1. Sr2CoWS6 in Fm-3m, at 8 GPa: DFT-PBE atomic volume 19.0 Å³ per atom
2. FePt3Ni2 in Pmmm, +0.5% biaxial strain in the (001) plane: DFT-PBE atomic volume 13.7 Å³ per atom
3. Al2GaB3P6 in #156: DFT-PBEsol atomic volume 15.7 Å³ per atom
4. lithium gallium telluride in #160: AM05 atomic volume 29.8 Å³ per atom
5. Al3GaB2N6 in #156, pressurized to 4 GPa: PET-MAD-S 1.6 (machine-learned potential) atomic volume 9.0 Å³ per atom
6. cadmium telluride, biaxially strained by -0.5% in the (110) plane: DFT-PBE atomic volume 36.2 Å³ per atom [lab value: unstrained CdTe (F-43m): volume 34.01 Å³/atom (diffraction)]
7. MnP-type tungsten phosphide, +0.5% [100] uniaxial strain: DFT-PBE atomic volume 14.7 Å³ per atom [lab value: unstrained WP (Pnma): volume 14.39 Å³/atom (diffraction)]
8. delafossite AgScO2: DFT-PBEsol atomic volume 13.6 Å³ per atom
9. ordered Ge0.25Si0.75 in #115: DFT-PBE atomic volume 21.6 Å³ per atom
10. wurtzite AlN in P63mc, -0.8% uniaxial strain along [11-20]: DFT-PBEsol atomic volume 10.4 Å³ per atom [lab value: unstrained AlN (P63mc): volume 10.43 Å³/atom (diffraction)]
11. ZrHfPb2O6 in #99, biaxially strained by -1.6% in the (110) plane: DFT-r2SCAN atomic volume 14.1 Å³ per atom
12. PdNiGeSi in Pm: DFT-PBEsol atomic volume 13.9 Å³ per atom
13. AlGa2InSb4 in #160, biaxially strained by +2% in the (11-20) plane: DFT-PBE atomic volume 32.6 Å³ per atom
14. Zn4S3O in #8, biaxially strained by -1.2% in the (010) plane: PBE+D3(BJ) atomic volume 17.2 Å³ per atom
15. strontium titanate in #38: rigid-ion Morse (force field) (remark: doubtful) atomic volume 12.1 Å³ per atom [lab value: SrTiO3 (Pm-3m): volume 11.85 Å³/atom (diffraction)]
16. Ga4TeSe2S in #160, biaxially strained by +1.5% in the (0001) plane: PET-OMAD-S+D3(BJ) (machine-learned potential) atomic volume 23.8 Å³ per atom
17. BaSrHf2O6 in P4/mmm, +0.5% uniaxial strain along [001]: CHGNet 0.3.0+D3(BJ) (machine-learned potential) atomic volume 14.4 Å³ per atom
18. SnMgAs2 in #160, +1.5% [11-20] uniaxial strain: PET-MAD-S 1.6 (machine-learned potential) atomic volume 28.0 Å³ per atom
19. rocksalt yttrium monotelluride in #225: DFT-r2SCAN atomic volume 29.2 Å³ per atom [lab value: volume 28.57 Å³/atom (diffraction)]
20. rock-salt VC in Fm-3m: DFT-r2SCAN atomic volume 8.9 Å³ per atom [lab value: volume 9.14 Å³/atom (diffraction)]
21. ThCr2Si2-type Ir2YSi2: CHGNet 0.3.0 (machine-learned potential) atomic volume 16.6 Å³ per atom [lab value: Ir2YSi2 (P4/nmm): volume 16.12 Å³/atom (293 K, diffraction)]
22. BaSrTi2O6 in Amm2: DFT-PBE atomic volume 12.9 Å³ per atom
23. Ba2ScNbO6 in P4/mmm: DFT-PBEsol atomic volume 13.8 Å³ per atom
24. AlBN2 in #115, biaxially strained by -2% in the (100) plane: DFT-PBE atomic volume 7.9 Å³ per atom
25. CdMgAg4La2 in #123: DFT-r2SCAN atomic volume 23.5 Å³ per atom
26. PbSb2O6-type SrSb2O6 in P-31m: DFT-r2SCAN atomic volume 14.5 Å³ per atom [lab value: volume 14.35 Å³/atom (294 K, diffraction)]
27. CdHgTe2 in R3m: DFT-PBEsol atomic volume 34.4 Å³ per atom
28. zincblende boron antimonide: MACE-MPA-0 (machine-learned potential) atomic volume 18.6 Å³ per atom
29. SnPbK2O3 in #5, biaxially strained by -1% in the (001) plane: PBE+D3(BJ) atomic volume 21.1 Å³ per atom
30. WHfC2 in #166, biaxially strained by -1.2% in the (11-20) plane: PET-MAD-S 1.6 (machine-learned potential) atomic volume 11.1 Å³ per atom
31. LaGdCuO4 in Cmcm: MACE-MPA-0 (machine-learned potential) atomic volume 13.8 Å³ per atom
32. ZrCe2O6 in #164: CHGNet 0.3.0+D3(BJ) (machine-learned potential) atomic volume 12.6 Å³ per atom